DFT results

A neutral Zr-on-Al antisite in ZrAgAl [No. 157] (calculated in a cell of 27 atoms) was studied in r2SCAN meta-GGA, where its average outward movement of the atoms coordinating the defect site equals 0.051 Å and its maximum host-atom displacement equals 0.167 Å.

Within PBEsol+SOC, TiTaO₄(010) [No. 13] (5.6 Å thick) is found to have a total magnetic moment per atom of 0.17 μB/atom.

The (11-20) surface of Cd4HgS2Se3 [R3m] (4.2 Å film) was studied in BLYP, where its conduction band minimum below the vacuum level equals 3.53 eV.

Within r²SCAN+rVV10, zinc-blende GaAs [F-43m] is found to have a calculated maximum bandgap in the neighbourhood of the Fermi energy of 1.032 eV and a calculated occupied-unoccupied gap of 1.032 eV. Experimentally, it has a band gap of 1.42 eV (zincblende, 300 K, spectroscopic ellipsometry).

Within r2SCAN meta-GGA, K₂MgZrS₄ [No. 10] is found to have a direction-averaged hole mass m_h (harmonic mean) of 0.712 m₀, a Voigt–Reuss–Hill shear modulus of 31.30 GPa, a VRH-averaged elastic modulus E of 78.00 GPa, a polycrystalline Poisson's ratio ν (Hill average) of 0.246, a longitudinal acoustic velocity (polycrystalline average) of 5.665 km/s and a polycrystalline transverse sound velocity of 3.288 km/s.

Within PET-OMat-S+D3(BJ) (machine-learned potential), Ag₆Ga₄Al₂Se₅S₇ [No. 1] is found to have a cell volume per atom of 22.3 Å^3/atom.

Ca₃Ga₂Ge₂(010) [No. 71] (11.1 Å thick) was studied in DFT (PBEsol), where its WF equals 3.58 eV.

Within SevenNet-l3i5 (machine-learned potential), WCo₂Pt [No. 119] is found to have an E_form of -0.22 eV atom⁻¹.

A neutral Ni monovacancy in NiTl₂OsO₆ [No. 225] (calculated in a cell of 40 atoms) was studied in SOGGA (remark: not the ground state; doubtful: the moment doesn't fit the electron count, so bands are partly filled on this k-mesh), where its cell spin magnetic moment equals 5.322 μB and its highest spin magnetic moment among all atomic sites equals 1.520 μB.

A neutral H interstitial in La3MoO6 [R-3] (40-atom cell) was studied in HSE06 hybrid DFT (remark: not the ground state), where its maximum host-atom displacement equals 0.232 Å.

TaAu₄ [No. 139] was studied in HSE06 hybrid DFT, where its calculated E_g equals 0.00 eV.

A nanosheet of SnGeSe₄ [No. 10] (2 monolayers) was studied in r²SCAN+rVV10, where its conduction band minimum below the vacuum level equals 5.74 eV.